Cu4In3AlSe8 in P1 by DFT-r2SCAN (remark: without LO-TO splitting) → highest optical phonon frequency at Γ 346 1/cm
Ba2MgReN4 in P21/m by DFT-r2SCAN (remark: without LO-TO splitting) → highest optical phonon frequency at Γ 916 1/cm
RbZn4(BO3)3 in P2/c by DFT-r2SCAN (remark: without LO-TO splitting) → highest optical phonon frequency at Γ 1403 1/cm
TmOI in P4/nmm by r2SCAN+rVV10 (remark: without LO-TO splitting) → highest optical phonon frequency at Γ 548 1/cm
Bi3ScS6 in R-3 by r2SCAN+rVV10 (remark: without LO-TO splitting) → highest optical phonon frequency at Γ 333 1/cm
CsAgAlF6 in Pnma by DFT-r2SCAN (remark: has imaginary modes; without LO-TO splitting) → highest optical phonon frequency at Γ 660 1/cm
InAlS3 in Cmc21 by r2SCAN+rVV10 (remark: without LO-TO splitting) → highest optical phonon frequency at Γ 484 1/cm
ordered ZnGe0.5Si0.5As2 in I-4 by DFT-r2SCAN (remark: without LO-TO splitting) → highest optical phonon frequency at Γ 384 1/cm
TlSn2Br5 in I4/mcm by r2SCAN+rVV10 (remark: without LO-TO splitting) → highest optical phonon frequency at Γ 175 1/cm
trigonal bismuth(III) phosphate by DFT-r2SCAN (remark: without LO-TO splitting) → highest optical phonon frequency at Γ 1073 1/cm [observed: BiPO4 (P21/c): highest zone-centre phonon = 1076 cm⁻¹ (FTIR of powder)]
RbSrPO4 in Pnma by DFT-r2SCAN (remark: has imaginary modes; without LO-TO splitting) → highest optical phonon frequency at Γ 1066 1/cm
Sc2(SeO3)3·3H2O in R3c by DFT-r2SCAN (remark: without LO-TO splitting) → highest optical phonon frequency at Γ 3644 1/cm
BaSrSiO4 in P212121 by DFT-r2SCAN (remark: without LO-TO splitting) → highest optical phonon frequency at Γ 950 1/cm
Gd3Y13O24 in P1 by DFT-r2SCAN (remark: without LO-TO splitting) → highest optical phonon frequency at Γ 587 1/cm
AgCd2GaSe4 in Pm by r2SCAN+rVV10 (remark: has imaginary modes; without LO-TO splitting) → highest optical phonon frequency at Γ 258 1/cm
hexacelsian (barium aluminosilicate) in P-3 by DFT-r2SCAN (remark: without LO-TO splitting) → highest optical phonon frequency at Γ 1177 1/cm